First-principles data

When TaNbW₂C₂ (Pm, no. 6) is calculated with r²SCAN, the cell parameter a is 4.774 Å, the unit-cell parameter b is 3.089 Å, the c-axis lattice parameter is 5.346 Å, the ρ_calc is 14.02 g/cm³, the nearest-neighbor distance averaged over all atoms is 2.138 Å and the β (conventional cell) is 90.12 deg.

We ran r2SCAN+D3(BJ) on PoCl (C2/m, no. 12) (under biaxial strain of +0.75% in the (001) plane) and found that its lowest optical phonon frequency at Γ (imaginary shown as negative) is 31.57 1/cm.

When ZnHgSi₂O₆ (R3, no. 146) is calculated with WC, the calculated minimum vertical band gap is 1.866 eV.

When Cs₂TiCl₆ (Fm-3m, no. 225) is calculated with r2SCAN+D3(BJ), the calculated energy gap is 2.54 eV. When Cs2TiCl6 (Fm-3m) is measured, the optical gap is 2.54 eV (film, optical absorption onset).

We ran r²SCAN on RhNiCuGa (F-43m, no. 216) and found that its DOS within ~0.2 eV of EF is 0.362 states/eV per atom and its average vF is 4.951 10⁵ m/s.

We ran HSE on Lu2RuNi3 (R-3m) and found that its bulk modulus B0 is 145 GPa.

When TaPd2 (Cmcm) is calculated with DFT-LDA, the DOS within ~0.4 eV of EF is 0.584 states/eV per atom.

We ran r²SCAN on ZrSi₂O₆ (C2/m, no. 12) and found that its heat of formation is -3.12 eV per atom.

We ran DFT-LDA on AgO₂F₆ (P-1, no. 2) (at 1 GPa) and found that its magnetic moment per atom is 0.11 μB/atom.

We ran r²SCAN on Ba2AlNbO6 (Fm-3m) (-2.4% uniaxial strain along [111]) and found that its energy difference ΔE with respect to the unstrained lattice is 7.718 meV/atom and its uniaxial normal stress (compression negative) is -8.204 GPa.

When Ca2PdRh (Fm-3m) is calculated with HSE, the mean atomic volume is 20.7 Å³/atom.

We ran AM05 on BaPtAl₂ (R-3m, no. 166) and found that its mean atomic volume is 24.3 Å³/atom.

When CoPdB₂ (Amm2, no. 38) is calculated with GGA-PBEsol, the polycrystalline shear wave velocity is 3.317 km/s and the θD^el is 535.4 K.

When NbPt₃ (Pm-3m, no. 221) ((001) plane strained biaxially by +1%, remaining dimensions unchanged) is calculated with HSE, the lowest optical phonon frequency at Γ (imaginary shown as negative) is 95.12 1/cm.

When Au₃CuAg₂ (C2/m, no. 12) is calculated with EAM (force field), the G_VRH is 36.61 GPa, the modulus of elasticity (Hill average) is 101.5 GPa, the highest zone-center phonon frequency of the computed cell is 166.8 1/cm, the formation energy referenced to the P4/mmm phases of AuCu and AuAg is 11.61 meV/atom, the Poisson's ratio (Voigt–Reuss–Hill average) is 0.386 and the polycrystalline longitudinal sound velocity is 3.620 km/s.

When MnNi₂Ga (P4/mmm, no. 123) (at the lattice parameters of MnIr₂Ga) is calculated with r2SCAN-L, the DOS within ~0.2 eV of EF is 0.697 states/eV per atom, the average vF is 3.369 10⁵ m/s, the electron spin polarization in an energy window around EF is -44.38 % and the largest local spin magnetic moment μ_spin is 3.840 μ_B. Experiment gives unstrained MnNi2Ga (L2_1, Fm-3m) an ordered moment of 2.74 μB (for Mn, extrapolated to 0 K, polarised neutron scattering).